DFT results

Crystal	Symmetry	Case	Functional	Remark	V/N [Å^3/atom]	experiment
sodium lithium sulfide Na$_5$LiS$_6$	Amm2	(010) biaxial strain, ε = +0.8%	PET-MAD-S 1.6 (machine-learned potential)	-	21.7	-
NbPt2	Immm	-	PBEsol	-	15.5	volume 15.60 Å³/atom (diffraction)
gadolinium ruthenium nickel silicide GdRuNiSi$_2$	I$\bar{4}$m2	uniaxially strained by +0.75% along [001]	SevenNet-l3i5 (machine-learned potential)	-	16.2	-
ordered In$_{0.25}$Ga$_{0.75}$Te	P3m1	-	SevenNet-0+D3(BJ) (machine-learned potential)	-	31.2	-
rutile VO$_2$	-	uniaxially strained by -2% along [001]	PET-OMat-S (machine-learned potential)	doubtful: it relaxed to a cell whose proportions differ from the given one's by over 8%	10.2	unstrained VO2 (P42/mnm): volume 9.77 Å³/atom (diffraction)
intermetallic Fe$_2$Ni$_3$	R$\bar{3}$m	(0001) biaxial strain, ε = +1.5%	PBEsol	-	10.9	-
GaBP$_2$	P$\bar{3}$m1	-	PET-OMat-S (machine-learned potential)	doubtful: it relaxed to a cell whose proportions differ from the given one's by over 8%	15.2	-
ZrGeSi$_4$N$_8$	R3m	(11$\bar{2}$0) biaxial strain, ε = +2%	PBE	-	10.0	-
cubic Ag$_2$O	-	(001) biaxial strain, ε = -0.8%	PBEsol	-	17.4	unstrained Ag2O (Pn-3m): volume 17.50 Å³/atom (diffraction)
MgTa2O6	P42/mnm	+3.6% uniaxial strain along [001]	PET-MAD-S 1.6 (machine-learned potential)	-	11.5	unstrained MgTa2O6 (P42/mnm): volume 11.38 Å³/atom (diffraction)
intermetallic Nd$_2$Fe$_{12}$Ga$_5$	R$\bar{3}$m	-	PBE	-	14.4	-
ordered Hf$_{0.75}$Zr$_{0.25}$O$_2$	Pmmm	-	PET-OMat-S (machine-learned potential)	-	10.9	-
K2As2SnS6	P-3	-	PBEsol	-	25.3	volume 25.59 Å³/atom (293 K, diffraction)
intermetallic Pd$_3$Fe	I4/mmm	-	MACE-MPA-0 (machine-learned potential)	-	14.7	-
C$_3$Si$_5$	R3m	-	PBE	-	12.5	-
ordered Si$_{0.5}$Ge$_{0.5}$	P3m1	uniaxially strained by -1% along [1$\bar{1}$00]	GFN1-xTB (tight binding)	-	23.1	-